L12 FePt3 by r2SCAN (remark: not the ground state; without LO-TO splitting) => highest zone-center phonon 187 cm-1
tetragonal LaRh2Si2C (I4/mmm, #139), in the LaRh2Si2N lattice by HSE06 (remark: without LO-TO splitting) => highest zone-center phonon 1137 cm-1
tetragonal ordered Sc0.5Al0.5N (P4/mmm, #123), +1.6% (001) biaxial strain by PET-MAD-S 1.6 (machine-learned potential) (remark: without LO-TO splitting) => highest zone-center phonon 658 cm-1
orthorhombic Cd2Zn3S3Se2 (Imm2, #44), +3% (010) biaxial strain by PBEsol (remark: without LO-TO splitting) => highest zone-center phonon 294 cm-1
triclinic MgBeSn2P2As2 (P1, #1), +2% (001) biaxial strain by r2SCAN (remark: without LO-TO splitting) => highest zone-center phonon 496 cm-1
rhombohedral In2Ga2PAs3 (R3m, #160), under 4 GPa by PET-OMAD-S (machine-learned potential) (remark: without LO-TO splitting) => highest zone-center phonon 337 cm-1
trigonal Ca2SnSe3 (P-3m1, #164) by PET-OMAD-S (machine-learned potential) (remark: without LO-TO splitting) => highest zone-center phonon 246 cm-1
tetragonal strontium orthogermanate (I4/mmm, #139) by r2SCAN (remark: without LO-TO splitting) => highest zone-center phonon 613 cm-1
rutile plumbic oxide by PET-OMAD-S (machine-learned potential) (remark: without LO-TO splitting) => highest zone-center phonon 597 cm-1 [experimental value: highest zone-centre phonon 653 cm⁻¹ (Raman)]
Sr2H4SeS3 (Cm), -1% uniaxial strain along [001] by r²SCAN+D3(BJ) (remark: without LO-TO splitting) => highest zone-center phonon 2684 cm-1
trigonal Co2Al2Si (P-3m1, #164), uniaxially strained by +2% along [0001], zero transverse strain by PBEsol (remark: without LO-TO splitting) => highest zone-center phonon 382 cm-1
tetragonal RbCaH2F (P4/mmm, #123), ε_[100] = -0.8%, uniaxial by PBEsol (remark: without LO-TO splitting) => highest zone-center phonon 1173 cm-1
rhombohedral LiAgPb2Cl6 (R3, #146) by MACE-MPA-0 (machine-learned potential) (remark: without LO-TO splitting) => highest zone-center phonon 220 cm-1
monoclinic CsNaIn2Br4 (P2/m, #10) by r2SCAN (remark: without LO-TO splitting) => highest zone-center phonon 126 cm-1
rhombohedral FrBiCl6 (R-3, #148) by PBEsol (remark: without LO-TO splitting) => highest zone-center phonon 272 cm-1
Pd8Zn (I4/mmm) by PET-MAD-S 1.6 (machine-learned potential) (remark: without LO-TO splitting) => highest zone-center phonon 202 cm-1